Calculated properties

Calculations on tetragonal calcium palladium germanide (Ca₄Pd₇Ge₆) (I4/mmm, #139) with DFT (r2SCAN) yield a mean atomic volume of 19.2 Å3/atom.
With DFT (r2SCAN), we obtain for cubic magnesium palladium tin boride (MgPd₆SnB) (F-43m, #216) an E_f of -0.53 eV per atom.
Calculations on Sr5Mg6Hg4P10 (C2/m) with DFT (r2SCAN) yield a mean atomic volume of 23.5 Å3/atom.
With DD-r2SCANH, we obtain for alphaII-O₅PV an E_g^dir − E_g (DD-r2SCANH) of 0.27 eV.
With PBEsol, on the structure from r2SCAN+rVV10, we obtain for monoclinic Br₃Cl₂Li₃O₄ (C2, #5) an optical dielectric constant ε_∞ (PBEsol) of 3.2.
With the Wannier-Mott model (on r2SCAN's masses and permittivity), we obtain for stannite Cu2CdSiTe4 (I-42m) a Wannier-Mott exciton radius of 84.1 angstrom and an exciton binding energy E_b (Wannier–Mott model) of 0.008 eV.
With r2SCAN+rVV10, we obtain for half-Heusler HfIrSb a mean atomic volume of 20.6 Å3/atom.
Calculations on ZnBeS2 (I-42d) with hybrid DFT (HSE06) yield a calculated E_g of 4.15 eV.
Calculations on orthorhombic intermetallic Hf₇Zn (Fmm2, #42) with DFT (r2SCAN) yield a net magnetic moment μ of 0.00 μB/atom.
Calculations on LiMg2Au (Fm-3m) with DFT (PBEsol) yield a density of 6.07 g cm⁻³ and a density of states at the Fermi energy of 0.33 per eV per atom.
With r2SCAN+rVV10, we obtain for orthorhombic potassium platinum arsenide (K₂PtAs₂) (Cmmm, #65) a mean atomic volume of 27.0 Å3/atom.
Calculations on B2 IrSc with phonons alone in PBEsol, at 300 K, with spin-orbit coupling yield an electron-phonon resistivity at 300 K (SOC included) of 4.74 μΩ-cm and a conduction-electron mean free path at 300 K with spin-orbit effects included of 82.2 nm.
Calculations on hexagonal intermetallic ScPdIn (P-62m, #189) with linear response in r2SCAN yield a λ_ep of 0.45.
With DFT (r2SCAN), we obtain for triclinic cesium thallium tungsten oxide (CsTlWO₄) (P-1, #2) an ε_∞ of 3.40, a lowest optical phonon frequency at Γ of 29 cm^-1 and a highest phonon frequency at Γ with the non-analytical term correction of 926 cm^-1.
With DFT (r2SCAN), we obtain for hexagonal intermetallic YbAuIn (P-62m, #189) a calculated E_g of 0.00 eV.
Calculations on orthorhombic sodium tin chloride (NaSnCl₃) (Pna2₁, #33) with r2SCAN+rVV10 yield a mean atomic volume of 25.9 Å3/atom.
With r2SCAN+D4, we obtain for NH4Br (P-43m) an E_f of -0.59 eV per atom. Experimentally, NH4Br (solid, Pm-3m) has a formation enthalpy of -270.8 kJ/mol, or -0.4678 eV/atom (298 K).
Calculations on Na3Ga3S4 (C2/m) (gap: HSE06, wavelength: 1550, thickness: 500) with r2SCAN with independent particles and HSE06's gap yield an absorption coefficient at 1550 nm of 0.00 per μm, a photovoltaic efficiency limit for an absorber thickness of 500 nm of 19.8 % and an ε_∞ (IPA) of 5.71.
With r2SCAN+rVV10, we obtain for Na2ZrS3 (C2/m) an E_f of -1.72 eV per atom.
Calculations on orthorhombic O₂Te (P2₁2₁2₁, #19) with G₀W₀@r2SCAN (with r2SCAN's spin-orbit coupling added) yield a minimum vertical band gap from one-shot GW with spin-orbit coupling of 4.56 eV and a calculated G0W0+SOC direct–fundamental gap difference of 0.10 eV.
Calculations on orthorhombic intermetallic LaPtAu (Pnma, #62) with DFT (PBEsol) yield a net magnetic moment μ of 0.00 μB/atom.
With r2SCAN+rVV10, we obtain for monoclinic calcium zinc fluoride (CaZnF₄) (C2/c, #15) a mean atomic volume of 12.3 Å3/atom. Experiment gives CaZnF4 (I41/a) a volume of 13.00 Å³/atom (diffraction).
With G₀W₀@r2SCAN (with r2SCAN's spin-orbit coupling added), we obtain for hexagonal potassium niobium sulfide (KNbS₂) (P6₃/mmc, #194) a minimum vertical band gap from one-shot GW with spin-orbit coupling of 1.74 eV and a calculated G0W0+SOC direct–fundamental gap difference of 0.36 eV.
Calculations on orthorhombic potassium strontium magnesium iodide (K₂SrMgI₆) (Cmc2₁, #36) with hybrid DFT (HSE06) yield a calculated E_g of 4.53 eV.